{"formula": "spinel-type mercuric potassium cyanide", "xc": "BLYP", "cell length a [angstrom]": 13.191, "measured": "a = 12.786 Å (cubic)"}
{"formula": "rock salt strontium selenide", "sg": "Fm-3m, cubic", "xc": "rVV10", "remark": "without LO-TO splitting", "highest Γ-point phonon frequency [1/cm]": 133, "measured": "zone-centre TO phonon 141 cm⁻¹"}
{"formula": "zinc indium telluride", "sg": "I-4, tetragonal", "xc": "r²SCAN+rVV10", "formation energy per atom [eV/atom]": -0.47}
{"formula": "chalcopyrite AgFeSe2", "case": "based on the r2SCAN crystal structure", "xc": "r²SCAN0", "calculated Eg^dir [eV]": 2.85}
{"formula": "rhodium silicide", "sg": "P21/c, monoclinic", "xc": "BEEF-vdW, with its ensemble's spread", "formation energy per atom [eV/atom]": -0.76, "measured": "RhSi (P213): formation enthalpy -122.17 kJ/mol"}
{"formula": "LaOs2", "sg": "P63/mmc", "xc": "r²SCAN+rVV10", "net magnetic moment μ [μ_B/atom]": 0.00}
{"formula": "LBO (lithium triborate)", "case": "based on the r2SCAN crystal structure", "xc": "G₀W₀@r²SCAN", "calculated bandgap [eV]": 9.96, "measured": "band gap 7.75 eV (298 K, direct)"}
{"formula": "zircon-type ytterbium orthovanadate", "xc": "vdW-DF3-opt2", "cell length a [angstrom]": 7.063, "unit cell dimension c [angstrom]": 6.248, "measured": "a = 7.04, c = 6.23 Å (diffraction)"}
{"formula": "half-Heusler LiCdP", "sg": "F-43m, cubic", "xc": "DFT (PBEsol)", "cell length a [angstrom]": 6.034, "measured": "a = 6.087 Å (experimental value quoted from Pearson's Handbook)"}
{"formula": "europium(II,III) sulfide", "sg": "I-43d, cubic", "xc": "DFT (PBE)", "cell length a [angstrom]": 8.572, "measured": "a = 8.314 Å (diffraction)"}
{"formula": "barium magnesium fluoride", "sg": "Cmc21, orthorhombic", "xc": "r²SCAN+D3", "B0 [GPa]": 61, "measured": "bulk modulus 60.65 GPa (orthorhombic, 293 K, adiabatic, Hill average of measured single-crystal constants, ultrasonic pulse)"}
{"formula": "CsCl-type nickel titanium", "xc": "DFT (PBEsol)", "elastic modulus C33 [GPa]": 194, "elastic modulus C44 [GPa]": 52.4, "elastic modulus C66 [GPa]": 52.4, "measured": "C44 40 GPa (B2)"}
{"formula": "FeB-type lanthanum monosilicide", "xc": "vdW-DF-cx", "cell volume per atom [Å^3/atom]": 24.9, "measured": "volume 25.16 Å³/atom (diffraction)"}
{"formula": "cubic SrF2", "sg": "Fm-3m", "xc": "r²SCAN+rVV10", "cell length a [angstrom]": 5.765, "measured": "a = 5.8 Å"}
{"formula": "ScSI", "sg": "Pmmn, orthorhombic", "xc": "revPBE", "remark": "it relaxed far from the starting structure", "cell volume per atom [Å^3/atom]": 40.6}
{"formula": "C15 ZrCo2", "sg": "Fd-3m, cubic", "xc": "vdW-DF-cx", "net magnetic moment μ [μ_B/atom]": 0.00}